Computed values

WV2O8 in Cm was studied in DFT-r2SCAN, where its formation energy from the elements equals -2.39 eV/atom.
Within DFT-r2SCAN, a (0001) slab of Cu5Eu in P6/mmm is found to have a r2SCAN energy of CH4 fragments coadsorbed on neighboring sites of -0.12 eV and a molecular CH4 adsorption energy (DFT, r2SCAN) of -0.19 eV.
Within RPBE, a (311) slab of NiVSb in F-43m is found to have a RPBE ΔE_ads(*C) of 2.14 eV, a RPBE ΔE_ads(*O) of -0.92 eV and a difference in energy of adsorption (C minus O) at the GGA-RPBE level of 3.06 eV.
Within DFT-HSE06, V2BiRb2CsO8 in P-3m1 is found to have a theoretical electronic band gap of 4.63 eV.
Sn2Co2FeS2 in C2/m was studied in DFT-PBEsol, where its formation energy from the elements equals -0.42 eV/atom.
TiBr (titanium monobromide) in R-3m was studied in r2SCAN+rVV10, where its formation energy from the elements equals -0.98 eV/atom.
Within r2SCAN+D4, AcOF (actinium oxyfluoride) in R-3m is found to have a theoretical density of 8.28 g/cm^3. In experiments on AcOF (Fm-3m), the density is 8.28 g/cm³ (298 K).
SiO2: α-quartz with 1 C, 1 Na and 1 O added, in charge state +1, structure e23f21 was studied in PBEsol, where its energy relative to the starting structure equals -0.20 eV.
Within r2SCAN, GaAs (dopant: Zn, doping density: 10^18.1/cm³, growth: 600 °C at anion share 0.5) is found to have a decimal logarithm of the hole number density per cubic centimetre of 18.04 and a chemical potential excess over saturation of -0.848 eV.
Within DFT-r2SCAN, Li2SrCaN2 in P21/m is found to have an average volume per atom of 15.3 Å³ per atom.
CeLaSiI in P3m1 was studied in DFT-r2SCAN, where its formation energy from the elements equals -1.07 eV/atom.
InP (dopant: Be, doping density: 10^16.5/cm³, growth: 1000 °C at anion share 0.93) was studied in HSE (33% exact exchange) defect energies in mass action (remark: in holes, at the solubility limit), where its common logarithm of the doping limit per cubic centimetre equals 17.02.
Within DFT-PBEsol, solute Ge in host Cu (T = 495 °C, +1.5 GPa applied) (remark: positive pressure is hydrostatic tension) is found to have a solute–vacancy binding energy of 0.227 eV and an exchange barrier of 0.524 eV.
LuCu3S3 in R-3 was studied in DFT-r2SCAN, where its average volume per atom equals 17.0 Å³ per atom.
Within DFT-r2SCAN, Au2PdSm in P4/mmm is found to have a theoretical density of 13.67 g/cm^3 and an electronic density of states at the Fermi level N(E_F) of 0.454 per eV per atom.
Cu4TeI2 in R3m (no spin) was studied in HSE06+D3, where its theoretical direct band gap equals 1.38 eV and its theoretical density equals 6.77 g/cm^3.
K2SrCl4 in I-42d was studied in DFT-r2SCAN, where its total magnetic moment per atom equals 0.00 μB per atom.
Within PBE, the W Σ5(310) boundary decorated with two B atoms is found to have a work of separation (WoS) of 6.08 J m-2 and a dilation perpendicular to the boundary plane of 0.469 Å.
Within DFT-r2SCAN, cadmium gallate spinel is found to have a theoretical electronic band gap of 2.35 eV. Measurements on it find a band gap of 3.5 eV (powder, diffuse reflectance).
Ga3Mg4B6 in R-3m was studied in DFT-r2SCAN, where its formation energy from the elements equals -0.13 eV/atom.
A (11-20) slab of Ga4Nb5 in P63/mcm was studied in DFT-r2SCAN, where its vacuum work function equals 4.16 eV.
Within r2SCAN+rVV10, TcLi3O5 in P-1 is found to have a theoretical density of 3.94 g/cm^3, an energy above the convex hull of competing phases of 29 meV atom⁻¹ and a cohesive energy of 4.78 eV/atom.
Within DFT-PBE, a (111) slab of Ga2Th in P4/nmm is found to have a vacuum work function of 3.73 eV.
Within r2SCAN+rVV10, CaBa2F6 in P21/c is found to have an average volume per atom of 16.1 Å³ per atom.